Computed values

Formula	Symmetry	Case	Method	Remark	Result	experiment
YGaB2O6	R-3	-	r2SCAN	-	C13 114.2 GPa; C33 219.4 GPa; C44 73.33 GPa; Poisson's ratio ν_H in the Hill approximation 0.305; longitudinal wave velocity of the polycrystalline aggregate 7.941 km s⁻¹; shear sound speed (polycrystalline) 4.204 km s⁻¹	-
zircon-type ZrSiO4	-	ε_biax = -1% in the (110) plane	SevenNet-0 (machine-learned potential)	-	cell volume per atom 11.2 Å^3/atom	unstrained ZrSiO4 (I41/amd): volume = 10.86 Å³/atom (diffraction)
caesium hexafluorosilicate	#225	-	r2SCAN	-	ε(0) 4.9	-
CaScAuSe3	P21/m	-	PET-OMAD-S (machine-learned potential)	-	bulk elastic modulus 53 GPa	-
CaTiIrAl	#216	-	N12	doubtful	average high-frequency dielectric constant 26.05; static refractive index n(0) averaged over directions 5.104	-
silicon(IV) sulfide	#12	-	PBEsol	-	Voigt–Reuss–Hill shear modulus 49.27 GPa; isotropic Young's modulus in the Voigt–Reuss–Hill (VRH) scheme 119.4 GPa; Poisson's ratio ν_H in the Hill approximation 0.211; longitudinal wave velocity of the polycrystalline aggregate 6.671 km s⁻¹; shear sound speed (polycrystalline) 4.035 km s⁻¹	-
MgPbSSe	#187	ε_biax = -0.8% in the (0001) plane	PBEsol	-	length of lattice vector a 3.888 Å; unit-cell edge length c 13.89 Å; density ρ 6.255 g/cm3; mean nearest-neighbor separation 2.788 Å; distance from selenium to the closest atom in its first coordination shell 2.712 Å; longest Se bond length in the first coordination shell 3.036 Å	-
TaRh	#129	-	BLYP	-	electronic density of states near the Fermi level (within about 0.2 eV) 0.962 states/eV per atom	-
LaPt3B	#99	-	PBEsol	without LO-TO splitting	top zone-centre optical mode 574 cm⁻¹	-
Mg2ScPd9	R-3m	at 4 GPa	SOGGA11	-	electronic density of states near the Fermi level (within about 0.4 eV) 0.628 states/eV per atom	-
ordered CuGa0.5Al0.5O2	#164	-	optB88-vdW	-	theoretical min. direct gap 2.097 eV	-
CaLa2ZrO6	#146	-	PBEsol	-	hole eff. mass (directional harmonic avg.) 2.240 mₑ	-
LaMn2Si2N	Cmmm	+1% uniaxial strain along [100]	PBEsol	-	net spin moment 0.00 μB per atom	-
In6Se3S2	#166	-	PET-OMat-S (machine-learned potential)	-	cell volume per atom 26.4 Å^3/atom	-
Ge2C3	C2/m	on the lattice of Si2C3	r2SCAN	-	mean nearest-neighbor separation 1.728 Å; average Ge-site bond length (first coordination sphere) 1.917 Å	-
Ca2NiN2	#12	-1% [010] uniaxial strain	vdW-DF3-opt1	-	electronic density of states near the Fermi level (within about 0.2 eV) 0.372 states/eV per atom	-
K4Na2PBi	#187	-	sX-LDA	-	theoretical E_gap 0.15 eV	-
CS2	P42/mnm	at 3 GPa	HSE06+D3	without LO-TO splitting	top zone-centre optical mode 1551 cm⁻¹	CS2 (Cmce) at ambient pressure: highest zone-centre phonon = 1530 cm⁻¹ (ATR infrared)
Pd2Ag	#139	-	HSE06	doubtful: it includes the strain energy of another functional's geometry	E_form -0.08 eV atom⁻¹	-
Na3Sc3Ga2N6	P-6	-0.8% biaxial strain in the (0001) plane	SevenNet-l3i5 (machine-learned potential)	-	strain energy E_s 0.658 meV atom⁻¹; mean in-plane stress σ_∥ (positive = tensile) -0.978 GPa	-
Al4CN2O	#121	-	SevenNet-l3i5 (machine-learned potential)	-	Voigt–Reuss–Hill shear modulus 87.12 GPa; isotropic Young's modulus in the Voigt–Reuss–Hill (VRH) scheme 223.5 GPa; C11 233.2 GPa; C12 145.8 GPa; C13 133.1 GPa; C33 251.7 GPa	-
ordered YTa0.5Nb0.5O4	#3	-	SCAN	-	m_e* 3.96 mₑ	-
CdPb3SSe3	#71	Imm2 chemical order, 42% hetero-pairs	r2SCAN	-	E_form -0.65 eV atom⁻¹	-
V4Pd	#69	at 4 gigapascals	PBEsol	-	electronic density of states near the Fermi level (within about 0.2 eV) 1.199 states/eV per atom	-
MgSnP2O8	#12	-	mBJ	-	m_e* 0.73 mₑ	-
CoCr2SnO6	#146	lattice fixed to that of MnCr2SnO6	r2SCAN	-	theoretical E_gap 1.56 eV	-
TiMnAg6	#123	-	PBEsol	-	net spin moment 0.77 μB per atom	-
CsRbPdH4	#119	-	PET-OMat-S (machine-learned potential)	-	cell volume per atom 23.6 Å^3/atom	-
TlInCdGeS4	#23	-	PBEsol	-	hole eff. mass (directional harmonic avg.) 0.540 mₑ	-
Mg3TeSe2	#71	-	TPSS	-	cell volume per atom 22.7 Å^3/atom	-
CdMnSi	P4/nmm	on the lattice of MgMnSi	r2SCAN	-	net spin moment 0.82 μB per atom	-
HfWCSi	#160	at 5 gigapascals	LDA	doubtful: the average over energy may be far from the value at the Fermi level itself, and can even change the other way	electronic density of states near the Fermi level (within about 0.2 eV) 0.318 states/eV per atom	-